Cu3Au-type Pt3Mn, (111)-plane biaxial strain: -1% by hybrid DFT (HSE06) -> total magnetic moment per atom 1.26 μ_B/atom [experiment: unstrained Pt3Mn (Pm-3m): saturation moment per atom = 1.01 μB]
Ni3Pt3Co3WMn2 (P-1, #2) by WC -> total magnetic moment per atom 0.96 μ_B/atom
ZrVBr6 (P-31m), at 3 GPa by r2SCAN+D3(BJ)-ATM -> total magnetic moment per atom 0.00 μ_B/atom
nickel(II) tungstate (P2/c, #13) by r2SCAN+rVV10 (remark: not the ground state) -> total magnetic moment per atom 0.33 μ_B/atom
Pd3FeCu2 (P4/mmm) by DFT (LDA) -> total magnetic moment per atom 0.61 μ_B/atom
CaCo2O6 (P-31m), +2.25% uniaxial strain along [11-20], other dimensions held by HSE12s -> total magnetic moment per atom 0.44 μ_B/atom
Cr3Rb3Se5S (Cm, #8) by DFT-PBEsol -> total magnetic moment per atom 0.75 μ_B/atom
Ni2AlGa (P4/mmm), on the lattice of Pd2AlGa by r2SCAN+rVV10 -> total magnetic moment per atom 0.00 μ_B/atom